Ra$_3$SnSi$_3$Se (C2/m) was studied in HSE06, where its calculated E$_g$ (direct) equals 0.97 eV and its calculated SOC-corrected band gap equals 0.97 eV. SiSe (silicon monoselenide) (Pnma) (spin-restricted) was studied in r2SCAN, where its calculated E$_g$ (direct) equals 0.88 eV. Within HSE06, Na$_2$Si$_6$O$_{13}$ (P2$_1$) is found to have a calculated E$_g$ (direct) of 6.80 eV. Within HSE06, Li4GeTeSe3 (Pmn21) is found to have a calculated E$_g$ (direct) of 2.53 eV and a calculated SOC-corrected band gap of 2.39 eV. Within HSE06, Al$_2$GeSiS$_6$ (Cc) is found to have a calculated E$_g$ (direct) of 3.67 eV and a calculated SOC-corrected band gap of 3.53 eV. BaAl$_2$ZrO$_6$ (C2/c) was studied in HSE06, where its calculated E$_g$ (direct) equals 6.53 eV. Within HSE06, KSn2I4Br (Cmcm) is found to have a calculated E$_g$ (direct) of 1.87 eV. Within HSE06, CsNaWOF6 (Cmc21) is found to have a calculated E$_g$ (direct) of 6.94 eV and a calculated SOC-corrected band gap of 6.85 eV. KZnAs (P4/nmm) was studied in r²SCAN+rVV10, where its calculated E$_g$ (direct) equals 0.39 eV. Within HSE06, ZnAl3SnAs5 (C222) is found to have a calculated E$_g$ (direct) of 1.23 eV. Within HSE06, 2-manganese tetraphosphide is found to have a calculated E$_g$ (direct) of 1.70 eV. As measured, MnP4 (monoclinic 8-layer (8L), C2/c) has a band gap of 0.28 eV (single crystal, thermal gap, twice the resistivity activation energy, resistivity vs temperature). MgCuAl$_2$GeAs$_3$S$_2$ (C222) was studied in HSE06, where its calculated E$_g$ (direct) equals 1.37 eV. Within HSE06, B$_2$O$_3$ (diboron trioxide) (Pc) is found to have a calculated E$_g$ (direct) of 7.85 eV. K$_7$AsS$_2$ (Imma) was studied in HSE06+D3, where its calculated E$_g$ (direct) equals 1.01 eV, its calculated SOC-corrected band gap equals 0.98 eV, its density equals 2.12 g/cm³ and its energy relative to competing phases equals 78 meV per atom. c-trizirconium tetranitride was studied in HSE06, where its calculated E$_g$ (direct) equals 1.56 eV and its calculated SOC-corrected band gap equals 1.53 eV. Experimentally, it has a band gap of 1.6 eV (cubic Th3P4 type, direct; spectroscopy combined with theory, soft X-ray spectroscopy) and a band gap of 1.6 eV (cubic (c-Zr3N4)). GdSnMoI$_7$O$_{24}$ (P1) was studied in HSE06, where its calculated E$_g$ (direct) equals 3.79 eV. LiNiVO4 (P4122) was studied in HSE06, where its calculated E$_g$ (direct) equals 4.01 eV. KSc3S5 (C2/m) was studied in HSE06, where its calculated E$_g$ (direct) equals 2.55 eV. Within HSE06, MgHg$_2$Cd$_2$Se$_5$ (I$\bar{4}$m2) is found to have a calculated E$_g$ (direct) of 0.97 eV. Within HSE06, Y$_3$BiO$_7$ (Cmcm) is found to have a calculated E$_g$ (direct) of 3.12 eV. Within HSE06, Rb$_2$MgS$_2$ (Ibam) is found to have a calculated E$_g$ (direct) of 4.06 eV. Cs16W7O29 (P1) was studied in HSE06, where its calculated E$_g$ (direct) equals 3.18 eV. Within r²SCAN+U, ZnTiO$_3$ (zinc metatitanate) (Imma) is found to have a calculated E$_g$ (direct) of 2.84 eV. As measured, ZnTiO3 (R-3) has a band gap of 3.1 eV. Na$_4$Li$_3$Ba$_8$AgTe$_8$F$_8$ (P$\bar{4}$2m) was studied in HSE06, where its calculated E$_g$ (direct) equals 3.34 eV and its calculated SOC-corrected band gap equals 3.09 eV. Within HSE06, V2Mo2O11 (C2/m) is found to have a calculated E$_g$ (direct) of 2.19 eV and a calculated SOC-corrected band gap of 1.79 eV. BiScO$_4$ (I4$_1$md) was studied in HSE06, where its calculated E$_g$ (direct) equals 1.40 eV and its calculated SOC-corrected band gap equals 1.44 eV. La$_2$O$_3$ (lanthanum sesquioxide) (R$\bar{3}$c) was studied in HSE06, where its calculated E$_g$ (direct) equals 5.48 eV and its calculated SOC-corrected band gap equals 5.15 eV. Experimentally, La2O3 (C-form, Ia-3) has an optical gap of 5.6 eV (film, onset of strong absorption, UV absorption edge). Experimentally, La2O3 (P-3m1) has a band gap of 6.0 eV (approximate). Within HSE06, ZnNa₂B₂O₅ (P1̄, triclinic) is found to have a calculated E$_g$ (direct) of 5.52 eV. Within HSE06, LiBaLaWO$_6$ (P2$_1$) is found to have a calculated E$_g$ (direct) of 4.91 eV, a density of 7.04 g/cm³ and an energy relative to competing phases of -2 meV per atom. Within HSE06, Cs2LuYSi2S8 (P1) is found to have a calculated E$_g$ (direct) of 4.04 eV. Within r²SCANh, HoCuO$_2$ (P2$_1$/c) (remark: 4f levels left out) is found to have a calculated E$_g$ (direct) of 2.57 eV. Within r²SCAN+rVV10, Tl$_4$PbTe$_3$ (I4/mcm) is found to have a calculated E$_g$ (direct) of 0.36 eV. As measured, it has a band gap of 0.19 eV (tetragonal, single crystal, ellipsometry / UV-vis diffuse reflectance).